First-principles data

[HSE06 hybrid DFT] CsPbBr₃ (Cmcm, #63), under uniaxial strain of -2% in the [100] direction: volume = 39.6 A^3/atom [experimental value: unstrained CsPbBr3 (Pnma): volume = 39.66 Å³/atom (293 K, diffraction)]
[DFT-LDA] Ti₃TaCo₄Al₄ (Pmm2, #25): density of states N(E) averaged over approximately E_F ± 0.4 eV = 1.028 states/eV per atom